Simulation summary

With LDA, we obtain for orthorhombic Cr1 H5 K1 Rb1 [Pmmm, no. 47] (remark: not the ground state) a net magnetic moment μ of 0.38 μB/atom.
With r2SCAN, we obtain for primitive-mixed CuAu CZTS ((001) plane strained biaxially by -2.4%) (remark: without LO-TO splitting) a highest-frequency Γ mode without LO–TO splitting of 341 cm-1. When unstrained Cu2ZnSnS4 (I-4) is measured, the highest zone-centre phonon is 352 cm⁻¹ (single crystal, polarised Raman scattering).
Calculations on rhombohedral Ag1 Cl3 Mg1 [R-3, no. 148] ((0001) plane strained biaxially by +4.5%) with r2SCAN yield a D_calc of 3.425 g cm⁻³, a mean nearest-neighbour (NN) spacing of 2.548 Å, a shortest bond length from Cl to its first coordination sphere of 2.546 Å, a distance from chlorine to the furthest atom in its first coordination sphere of 2.557 Å and an ε⊥ (normal to the (0001) plane) of -5.118 %.
With LDA, we obtain for rhombohedral As1 Br6 Li2 Rb1 [R-3, no. 148] a reciprocal of the direction-averaged inverse hole effective mass of 2.504 m0.
Calculations on rhombohedral Ag1 Ir1 S2 [R-3m, no. 166] with r2SCAN yield a volume of 17.5 Å3/atom.
With rMS-RPBEl, we obtain for orthorhombic As1 Ga1 In1 N1 [Pmc2_1, no. 26] a volume of 19.1 Å3/atom.
Calculations on orthorhombic ordered SiSe1.5S0.5 [Fmm2, no. 42] with HSE06 yield an average DOS within approximately ±0.2 eV of the Fermi level of 0.108 states/eV per atom.
With AM05, we obtain for rhombohedral Cu1 Fe1 O6 Sr2 [R-3, no. 148] an average DOS within approximately ±0.2 eV of the Fermi level of 0.501 states/eV per atom, a DOS spin polarization near EF of -33.61 % and a largest atomic spin magnetic moment of 2.404 Bohr magnetons.